First-principles data

| formula | symmetry | case | functional | result | experimental value |
|---|---|---|---|---|---|
| lithium metaborate | Pbcm | - | HSE06 | theoretical least direct gap 7.82 eV | LiBO2 (P21/c): optical gap = 7.56 eV (vacuum-UV transmission cutoff) |
| TiMn2Co6Si3 | Immm | - | r2SCAN | net magnetic moment 1.00 μB per atom | - |
| Be3MgTe4 | Pmn21 | - | r2SCAN+rVV10 | density 4.67 g/cm³; cohesive energy 3.49 eV/atom | - |
| CsZnGaAs2 | Pnma | - | HSE06+D3 | theoretical band gap 0.89 eV | - |
| Zn2NI(101) slab | Pbca | - | r2SCAN+rVV10 | surface energy 0.69 J/m² | - |
| Bi2O5Te | P1 | - | r2SCAN+rVV10 | shear modulus 30 GPa; Young's modulus 75 GPa | - |
| CH3BO2N2 | P21 | - | HSE06+D3 | net magnetic moment 0.00 μB per atom | - |
| BeSiO3 | Cc | - | r2SCAN | shear modulus 75 GPa; Young's modulus 180 GPa | - |
| PbGeTe2 | R3m | - | r2SCAN+rVV10 | volume 30.4 Å³ per atom | - |
| CoNaGe2O6 | Cm | temperature: 300 | r2SCAN | lattice thermal conductivity along c at 300 K by the Boltzmann equation in r2SCAN 2.27 W/(m K) | - |
| ZnHgBr4 | R-3m | - | HSE06 | theoretical least direct gap 3.10 eV | - |
| Zr9Mg3C2N10 | P-3m1 | - | r2SCAN | density 6.16 g/cm³; energy above competing phases 0 meV/atom; cohesive energy 6.64 eV/atom; states at Fermi level 0.13 per eV per atom | - |